Computed values

When ordered Hg$_{0.25}$Zn$_{0.75}$Se$_{0.5}$Te$_{0.5}$ [R3m, No. 160] (-1% axial strain in the [1$\bar{1}$00] direction) is calculated with DFT (r2SCAN), the lowest zone-center optical phonon frequency (negative if imaginary) is 19.03 1/cm. When BiLi$_{2}$NaBr$_{6}$ [R$\bar{3}$, No. 148] (biaxial ε$_{∥}$ = +0.75%, (0001) plane) is calculated with DFT (r2SCAN), the total energy per atom referenced to zero strain is 0.408 meV/atom and the half-trace of the in-plane stress tensor (compression negative) is 0.296 GPa. When Mg2Zr2Al [I4/mmm] is calculated with DFT-PBEsol (remark: without LO-TO splitting), the highest Γ-point phonon frequency is 315 1/cm. We ran r2SCAN+D3(BJ)-ATM on NbHfLaO$_{6}$ [P$\bar{3}$1c, No. 163] (biaxial ε$_{∥}$ = +1%, (0001) plane) and found that its static ε$_{r}$ is 30.1. When SnCdK$_{2}$O$_{4}$ [I$\bar{4}$, No. 82] is calculated with DFT (r2SCAN), the static ε$_{r}$ is 10.6. When ordered Mg$_{0.5}$Cd$_{0.25}$Zn$_{0.25}$Se$_{0.25}$S$_{0.75}$ [Cm, No. 8] is calculated with PBEsol+D3(BJ) (remark: doubtful: it includes the strain energy of another functional's geometry), the ΔH$_{mix}$ relative to Mg$_{2}$CdZnSe$_{4}$ (Cm) and Mg$_{2}$CdZnS$_{4}$ (Cm) is 2.003 meV/atom. When CuLa$_{2}$PS$_{5}$ [Ima2, No. 46] is calculated with PET-OMat-S (machine-learned potential), the E$_{f}$ is -1.29 eV atom⁻¹. When AuCaGe [P6$_{3}$/mmc, No. 194] is calculated with vdW-DF-cx (remark: doubtful: it includes the strain energy of another functional's geometry), the E$_{f}$ is -0.68 eV atom⁻¹. When ordered BaS$_{0.5}$Se$_{0.5}$ [R$\bar{3}$m, No. 166] (uniaxial strain ∥ [0001]: -2.4%, transverse dimensions constant) is calculated with hybrid DFT (HSE06), the theoretical band-gap energy is 2.92 eV. We ran DFT (r2SCAN) on PbMg$_{6}$O$_{8}$ [Fm$\bar{3}$m, No. 225] and found that its electron effective mass is 0.37 m_e. When Si$_{3}$C$_{2}$ [Cm, No. 8] (biaxial ε$_{∥}$ = -0.8%, (001) plane) is calculated with DFT (r2SCAN) (remark: without LO-TO splitting), the highest Γ-point phonon frequency is 949 1/cm. We ran HSE12s+SOC on wolframite-type scandium tantalate (-2% axial strain in the [010] direction) and found that its volume per atom is 11.4 Å^3/atom. When ordered Ti$_{2}$Mo$_{0.5}$W$_{0.5}$C$_{2}$ [Pm, No. 6] is calculated with SevenNet-l3i5 (machine-learned potential), the polycrystalline shear modulus in the Voigt-Reuss-Hill approximation is 96.97 GPa, the isotropic Young's modulus in the Voigt–Reuss–Hill (VRH) scheme is 253.2 GPa, the highest Γ-point phonon frequency of the simulation cell is 619.6 1/cm, the ΔH$_{mix}$ relative to Ti$_{2}$WC$_{2}$ (R3m) and Ti$_{2}$MoC$_{2}$ (R3m) is -1.100 meV/atom, the ν$_{VRH}$ is 0.305 and the longitudinal sound velocity v$_{l}$ (polycrystalline) is 6.937 km/s. When InB$_{3}$N$_{4}$ [P$\bar{4}$3m, No. 215] is calculated with GFN1-xTB (tight binding), the K$_{0}$ is 249 GPa. When LaYRu2Si2 [P4mm] is calculated with DFT-PBEsol, the resistivity ρ at 300 K is 63.9 μΩ cm. When Sn$_{6}$As$_{5}$P [Cm, No. 8] is calculated with PET-OMat-S (machine-learned potential) (remark: doubtful: it includes the strain energy of another functional's geometry), the ΔH$_{mix}$ relative to SnP (C2/m) and SnAs (C2/m) is 0.813 meV/atom. We ran optB88-vdW on Al$_{2}$InIr$_{3}$ [P4/mmm, No. 123] and found that its electronic DOS in a window of about ±0.2 eV centered on the Fermi energy is 0.301 states/eV per atom. When ordered Cd$_{0.25}$Hg$_{0.75}$S$_{0.5}$Te$_{0.5}$ [Amm2, No. 38] is calculated with DFT-PBEsol, the polycrystalline shear modulus in the Voigt-Reuss-Hill approximation is 12.89 GPa, the isotropic Young's modulus in the Voigt–Reuss–Hill (VRH) scheme is 35.56 GPa, the ν$_{VRH}$ is 0.380, the longitudinal sound velocity v$_{l}$ (polycrystalline) is 3.029 km/s, the shear sound speed (polycrystalline) is 1.333 km/s and the θ$_{D}$ from elastic constants is 144.9 K. When Zr6CSb [R-3] is calculated with DFT-PBEsol, the resistivity ρ at 300 K is 98.8 μΩ cm. When CdKSbCl$_{6}$ [P312, No. 149] (biaxial ε$_{∥}$ = -2%, (0001) plane) is calculated with SevenNet-0+D3(BJ) (machine-learned potential), the lowest zone-center optical phonon frequency (negative if imaginary) is 10.97 1/cm. We ran WC on CaZnSn [F-43m] and found that its volume per atom is 23.9 Å^3/atom. As measured, CaZnSn (P63mc) has a volume of 23.86 Å³/atom (diffraction). We ran r2SCANh on Na2CuAs [Cmcm] (+1% uniaxial strain along [001]) and found that its theoretical lowest direct bandgap is 1.461 eV, its total energy per atom referenced to zero strain is 0.324 meV/atom and its uniaxial normal stress (compression negative) is 0.494 GPa. When Pb$_{4}$MgS$_{5}$ [Immm, No. 71] is calculated with DFT (r2SCAN) (remark: doubtful), the ⟨ε$_{∞}$⟩ is 11.39 and the static refractive index n(0) averaged over directions is 3.376. When InZn$_{2}$Hf$_{3}$ [P4/mmm, No. 123] (+0.5% axial strain in the [001] direction) is calculated with WC, the electronic DOS in a window of about ±0.2 eV centered on the Fermi energy is 0.754 states/eV per atom.